Calculated properties

Crystal; Symmetry; Case; experimental value; Functional; Remark; Result
ScPb₂TaO₆; Pmm2, orthorhombic; uniaxial strain ε = +1% along [001]; -; PBE; -; "energy relative to the unstrained cell 0.096 meV/atom; uniaxial stress, positive in tension 0.407 GPa"
Ca₂IrO₄; Cmce, orthorhombic; -; -; MACE-MPA-0 (machine-learned potential); -; lowest optical phonon at the zone centre (negative if imaginary) -121.8 cm⁻¹
CoNiGe₂Si₂; R3̄m, rhombohedral; -; -; SevenNet-l3i5 (machine-learned potential); -; formation energy -0.33 eV/atom
SnBiSbTe₄; -; two-dimensional (2D) nanosheet, uniaxial strain ε_yy = +1%, y in-plane and ⊥ shortest lattice vector; -; HSE06@PBE; -; ionization energy 5.24 eV
39R-SiC; R3m; +4.5% biaxial strain in the (0001) plane; unstrained SiC (α, P63mc): electron mass 0.6 m_e (averaged effective mass); PBEsol; -; mean electron effective mass 0.43 m_e
nickel monoaluminide (NiAl); P4/mmm, tetragonal; in the unit cell of TiAl; unstrained NiAl (Pm-3m): bulk modulus 158 GPa; PET-OMat-S (machine-learned potential); -; bulk modulus 35 GPa
Mo₂SSe₃; P3̄m1, trigonal; (0001) in-plane biaxial strain of +0.75%; -; LDA; -; computed band gap 0.34 eV
PdPt₂Ni₂; Imm2, orthorhombic; in the unit cell of CoPt₂Ni₂; -; PBEsol; -; "density of states within about 0.2 eV of the Fermi level 1.614 states/eV per atom; spin polarisation near the Fermi level -39.23 %; largest spin moment on one atom 0.702 μB"
wurtzite aluminum arsenide; -; (0001) in-plane biaxial strain of +3%; -; MACE-MPA-0+D3(BJ) (machine-learned potential); -; "energy relative to the unstrained cell 20.87 meV/atom; mean in-plane stress, positive in tension 4.696 GPa"
Gd₂Au₂GaP; P6̄m2, hexagonal; -; -; SevenNet-0 (machine-learned potential); -; formation energy -0.90 eV/atom
HgZn2SeTe2; P3m1; +4.5% biaxial strain in the (10-10) plane; -; r2SCANh; -; computed smallest direct gap 0.641 eV
SrCdS₂O₈; Amm2, orthorhombic; -; -; LDA; -; mean electron effective mass 0.53 m_e
GaSc₄InN₆; C2/m, monoclinic; -; -; HSE06; -; computed band gap 2.18 eV
Ag₂ZnGeS₄; I4̄, tetragonal; (001) in-plane biaxial strain of +0.75%; -; PET-OMat-S (machine-learned potential); -; "energy relative to the unstrained cell 0.444 meV/atom; mean in-plane stress, positive in tension 0.431 GPa"
GaAlP₂; P3m1, trigonal; -; -; PBE+D3(BJ); -; "lowest optical phonon at the zone centre (negative if imaginary) 86.12 cm⁻¹; mean electronic relative permittivity 9.190; long-wavelength refractive index (mean over directions) 3.031"
copper aluminum ditelluride (CuAlTe₂); -; two-dimensional (2D) nanosheet, uniaxial strain of +6% in the sheet plane, transverse to the shortest primitive vector, no Poisson relaxation; -; GLLB-SC; doubtful; hole mass (harmonic mean over directions) 0.375 m_e
CoPd; R3̄m, rhombohedral; -; -; PBE; -; volume 13.4 Å³/atom
LiPdIn₂; Fm3̄m, cubic; -; -; PBEsol; -; formation energy -0.49 eV/atom
TiAl3O6; R3; +1.5% biaxial strain in the (0001) plane; -; PBEsol; -; "density of states within about 0.2 eV of the Fermi level 0.502 states/eV per atom; spin polarisation near the Fermi level 100 %; largest spin moment on one atom 0.772 μB; energy relative to the unstrained cell 5.993 meV/atom; mean in-plane stress, positive in tension 7.119 GPa"
PtAuSnGe7; P1; -; -; TPSS; -; computed band gap 0.00 eV
Hg₃ZnSe₂TeS; Pm, monoclinic; (001) in-plane biaxial strain of +2%; -; WC; -; volume 28.4 Å³/atom
ZnCd₃Se₄; P4̄3m, cubic; -; -; mBJ; -; hole mass (harmonic mean over directions) 0.414 m_e
Pb₂HfSnO₆; Pmm2, orthorhombic; uniaxial strain ε = -0.8% along [100]; -; PBEsol; -; "hole mass (harmonic mean over directions) 0.626 m_e; energy relative to the unstrained cell 0.694 meV/atom; uniaxial stress, positive in tension -1.819 GPa"
AgSn; P6₃/mmc, hexagonal; -; -; LAK; doubtful; mean Fermi velocity 10.71 10⁵ m/s